Simulation summary

## Ge1 Li2 O4 Zn1(010) surface in C2/m, 4.4 Å film
HSE06@PBE results
ionization energy: 6.83 eV

## ordered Si0.5Ge0.5(010) surface in Cm, 4.0 Å film, hydrogen-capped
BLYP results
ionization energy: 4.85 eV

## Al2 In1 Sb3(11-20) surface in P3m1, 8.9 Å film
r2SCAN results
ionization energy: 5.02 eV

## β-Sn3N4(0001) surface in P6_3/m, 6.9 Å film
r2SCAN results
ionization energy: 6.06 eV
experimental value: Sn3N4 (Fd-3m): ionisation energy = 5.9 eV (film)

## wurtzite CdTe in P63mc, (11-20) surface, 13.8 Å film
SCAN results
ionization energy: 5.55 eV
experimental value: CdTe (phase not stated): ionisation energy = 5.78 eV (p-type, quoted as hole affinity)

## chalcopyrite CuGaSe2(110) surface, 7.9 Å film
PBE+D3(BJ) results
ionization energy: 5.05 eV

## SnGeO4, (010) film, about 7 Å thick (on the ordered crystal's own axes)
PBEsol results
ionization energy: 7.46 eV

## ordered BiSbS1.5Te1.5, Ti incorporated on the Sb sublattice (6-fold site) in a sheet, 1 in 4
PBE results
remark: doubtful
ionization energy: 4.96 eV